Simulation summary

1. Bi2Sc (I4/mmm, tetragonal): r2SCAN+rVV10 bulk modulus 37 GPa
2. AlCuPd2Mg2Y3 (Amm2, orthorhombic): r2SCAN meta-GGA bulk modulus 77 GPa
3. Ni6Pt5 (P1): r2SCAN meta-GGA bulk modulus 216 GPa
4. CrZr2S4 (C2/m): r2SCAN meta-GGA bulk modulus 69 GPa
5. Cr2DyGe2 (I4/mmm, tetragonal): r2SCAN meta-GGA bulk modulus 95 GPa
6. ZrPt5Si (P4/mmm): r2SCAN meta-GGA bulk modulus 236 GPa
7. Y3CuAl3Si2 (P-62m): r2SCAN meta-GGA bulk modulus 93 GPa
8. Ni2GaAl3 (P-4m2): r2SCAN meta-GGA bulk modulus 123 GPa
9. Pt2IrRh2 (Immm, orthorhombic): r2SCAN meta-GGA bulk modulus 297 GPa
10. Ti5Ru6Sn (Immm): r2SCAN meta-GGA bulk modulus 228 GPa
11. LaFe2SiN (Cmcm): r2SCAN meta-GGA bulk modulus 130 GPa
12. Co5SiB2 (I4/mcm, tetragonal): r2SCAN meta-GGA bulk modulus 246 GPa
13. LuB12 (Fm-3m, cubic): r2SCAN meta-GGA bulk modulus 225 GPa; vs experiment: bulk modulus 224.9 GPa (experimental value quoted from Czopnik et al.)
14. InF4 (C2/m, monoclinic): r2SCAN+rVV10 bulk modulus 21 GPa
15. Ti9Zn2Al (P4/mmm): r2SCAN meta-GGA bulk modulus 109 GPa
16. Sc3Ru2Rh (P4/mmm): r2SCAN meta-GGA bulk modulus 151 GPa